First-principles data

Hf₂ZrS₅Se (P3m1) was studied in r2SCAN+D3(BJ), where its a-axis lattice constant equals 3.657 Å, its c-axis lattice parameter equals 17.73 Å, its density equals 5.559 g/cm^3, its average nearest-neighbor distance equals 2.558 Å, its minimum first-shell coordination distance d_min of S equals 2.529 Å and its longest S–neighbour distance in the first coordination sphere equals 2.560 Å.

MgI₂ (R-3m) (-0.8% biaxial strain in the (0001) plane) was studied in PBE+D3(BJ), where its calculated band-gap energy equals 3.24 eV.

Within DFT (LDA), 3R-MoSe₂ (+0.75% biaxial strain in the (0001) plane) is found to have an electron effective mass of 0.56 m₀. As measured, MoSe2 (1H monolayer, P63/mmc) has an electron mass of 0.8 m_e (monolayer, temperature dependence of Shubnikov-de Haas oscillation amplitude).

SnGe₂WO₈ (Cmm2) was studied in DFT (LDA), where its electronic density of states near the Fermi level (within about 0.4 eV) equals 0.238 states/eV per atom.

ordered Ga₀.₄Al₀.₆Sb (Cm) (-3% biaxial strain in the (001) plane) was studied in PET-OMat-S (machine-learned potential), where its ΔE vs. the undeformed cell equals 15.72 meV per atom and its average of the two in-plane principal stresses (tension taken as positive) equals -2.822 GPa.

Within MACE-MPA-0 (machine-learned potential), ZrWN2 (R-3m) is found to have a volume per atom of 11.2 Å³/atom.

SiGe (P-6m2) (+1.6% biaxial strain in the (0001) plane) was studied in DFT-PBE, where its volume per atom equals 22.7 Å³/atom.

PdZn₃ (P-6m2) (on the lattice of PdAg3) was studied in DFT (LDA), where its C44 equals 24.75 GPa, its Poisson's ratio νH in the Hill approximation equals 0.252, its polycrystalline longitudinal sound velocity equals 3.237 km/s, its S-wave velocity of the polycrystalline material equals 1.864 km/s and its ΘD (elastic) equals 246.8 K.

gamma′-Ni3Al (Pm-3m) was studied in PW91, where its magnetization M equals 0.19 Bohr magnetons per atom. Measurements on it find a net moment of 0.0563 μB/atom (at a low temperature).

rock salt InN (Fm-3m) was studied in DFT-PBEsol, where its shear modulus (VRH average) equals 105.8 GPa, its Young's modulus (Voigt–Reuss–Hill average) equals 265.9 GPa, its C11 equals 291.9 GPa, its C12 equals 126.6 GPa, its C44 equals 124.8 GPa and its Poisson's ratio νH in the Hill approximation equals 0.256.

TiWB₃ (Cmcm) was studied in rSCAN, where its electronic density of states near the Fermi level (within about 0.2 eV) equals 0.365 states/eV per atom.

Within PET-OMAD-S (machine-learned potential), Sn₉C (Cm) is found to have a shear modulus (VRH average) of 17.36 GPa, a Young's modulus (Voigt–Reuss–Hill average) of 46.49 GPa, a Poisson's ratio νH in the Hill approximation of 0.339, a polycrystalline longitudinal sound velocity of 3.446 km/s, a S-wave velocity of the polycrystalline material of 1.702 km/s and a ΘD (elastic) of 183.2 K.